Simulation summary

TeO<sub>3</sub> [#182]
functional: DFT-LDA
calculated E<sub>g</sub> (direct): 0.559 eV

Pb<sub>2</sub>Cd<sub>2</sub>S<sub>3</sub>Se [#166]
functional: HSE06 hybrid DFT
calculated E<sub>g</sub> (direct): 1.417 eV

MgCdGe<sub>2</sub>As<sub>4</sub> [#82]
functional: B1WC
calculated E<sub>g</sub> (direct): 1.002 eV

SnSe<sub>2</sub> [#166]
functional: r²SCAN-L
calculated E<sub>g</sub> (direct): 0.399 eV
lab value: SnSe2 (CdI2 type, P-3m1): smallest direct gap 1.97 eV (single crystal, 77 K, allowed direct transitions, optical absorption edge)

K<sub>2</sub>SrZn<sub>2</sub>S<sub>4</sub> [#12]
functional: SCAN0
calculated E<sub>g</sub> (direct): 4.194 eV

Ga4AlBN6 [R3], +1% uniaxial strain along [0001]
functional: DD-r²SCANH
calculated E<sub>g</sub> (direct): 4.559 eV

RbLiGeF6 [P312], +1.2% shear strain between [0001] and [1-100]
functional: DD-RSH-CAM
calculated E<sub>g</sub> (direct): 14.04 eV

LiLa2NbO6 [P21/c], +1% biaxial strain in the (001) plane
functional: HSE06 hybrid DFT
calculated E<sub>g</sub> (direct): 5.139 eV

RbBrF<sub>6</sub> [#166], (10-10) biaxial strain, ε = +1.5%
functional: HSE06 hybrid DFT
calculated E<sub>g</sub> (direct): 5.402 eV
strain energy E<sub>s</sub>: 0.541 meV per atom
avg. in-plane stress (+ = tension): 0.323 GPa

InGa<sub>4</sub>P<sub>2</sub>As<sub>3</sub> [#160], 4 GPa
functional: HLE17
calculated E<sub>g</sub> (direct): 1.074 eV

Sr2InO3Cl [P4/nmm], on the lattice of Ba2InO3Cl
functional: LC-ωPBE
calculated E<sub>g</sub> (direct): 9.486 eV

Bi<sub>2</sub>O<sub>2</sub>Se [#139], 2.5 GPa
functional: HSE06 hybrid DFT
calculated E<sub>g</sub> (direct): 2.276 eV

α-BiFeO<sub>3</sub>, (10-10) biaxial strain, ε = -2%
functional: DSH
calculated E<sub>g</sub> (direct): 4.205 eV
maximum spin magnetic moment on a single atom: 4.326 μB
lab value: unstrained BiFeO3 (R3c): ordered moment 3.8 μB (for Fe, approximate)

Cd<sub>3</sub>SnTe<sub>4</sub> [#121]
functional: r2SCAN meta-GGA
calculated E<sub>g</sub> (direct): 1.706 eV

NaKZnS<sub>2</sub> [#156]
functional: DFT-LDA
calculated E<sub>g</sub> (direct): 0.290 eV

MgZn<sub>2</sub>WO<sub>6</sub> [#146]
functional: HSE06 hybrid DFT
calculated E<sub>g</sub> (direct): 4.582 eV
directional harmonic mean hole mass ⟨1/m<sub>h</sub>*⟩⁻¹: 1.674 m0

rhombohedral CsGeI<sub>3</sub>
functional: HSE06 hybrid DFT
calculated E<sub>g</sub> (direct): 1.492 eV
lab value: band gap 1.63 eV

BaTl2Te4 [Cccm]
functional: r2SCAN meta-GGA
calculated E<sub>g</sub> (direct): 0.503 eV

Li<sub>2</sub>O [#136], -3.6% biaxial strain in (110), no Poisson relaxation
functional: HSE06 hybrid DFT
calculated E<sub>g</sub> (direct): 5.069 eV

Ga<sub>3</sub>Al<sub>2</sub>N<sub>5</sub> [#160]
functional: HSE06 hybrid DFT
calculated E<sub>g</sub> (direct): 3.773 eV
lab value: Al0.4Ga0.6N (alloy, wurtzite, P63mc): band gap 4.22 eV (film, 295 K, optical transmission)

Na<sub>3</sub>WO<sub>3</sub>F<sub>3</sub> [#146]
functional: HSE06 hybrid DFT
calculated E<sub>g</sub> (direct): 6.364 eV

K<sub>2</sub>SeS [#186], (0001) biaxial strain, ε = +1.5%
functional: HSE06 hybrid DFT
calculated E<sub>g</sub> (direct): 2.191 eV

Sc3AlN4 [I4/mmm], -1% biaxial strain in the (001) plane
functional: vdW-DF-cx
calculated E<sub>g</sub> (direct): 0.305 eV

MgAg<sub>2</sub>SiS<sub>4</sub> [#82]
functional: DFT (PBEsol)
calculated E<sub>g</sub> (direct): 1.882 eV